Simulation summary

Compound & Space group & Method & Result & measured \\
\hline
Cs2BaSrI6 & P21/c & HSE06 hybrid DFT & theoretical min. direct gap 5.12 eV & - \\
Hf1 O4 Rb2 & C2/c, No. 15 & HSE06 hybrid DFT & theoretical min. direct gap 5.46 eV & - \\
Ba2MgMoO6 & Fm-3m & HSE06 hybrid DFT & theoretical min. direct gap 3.51 eV & band gap 2.7 eV (powder, diffuse reflectance) \\
Br1 Cl3 Ga1 I5 Sn3 & P$\bar{3}$, No. 147 & HSE06+D3 & theoretical min. direct gap 2.59 eV; theoretical E$_{g}$ (with SOC) 2.40 eV; ρ$_{calc}$ 4.38 g/cm3; E$_{compound}$ − E$_{competing}$ phases 47 meV atom⁻¹ & - \\
Al1 H3 Mo3 N8 O1 Si2 & Cm, No. 8 & r2SCAN+rVV10 & theoretical min. direct gap 1.37 eV & - \\
Ag$_{2}$MoO$_{4}$ (silver molybdate) & Pnnm, No. 58 & HSE06 hybrid DFT & theoretical min. direct gap 2.43 eV; theoretical E$_{g}$ (with SOC) 2.37 eV & Ag2MoO4 (Fd-3m): optical gap 3.38 eV (the highest of five samples, the lowest being 3.30 eV, at an unstated temperature, by diffuse reflectance, on a powder) \\
Cs2 Ge1 Sb2 & Ibam, No. 72 & HSE06 hybrid DFT & theoretical min. direct gap 1.31 eV; theoretical E$_{g}$ (with SOC) 1.07 eV & - \\
H1 N2 Ta1 & R3m, No. 160 & HSE06 hybrid DFT & theoretical min. direct gap 3.18 eV & - \\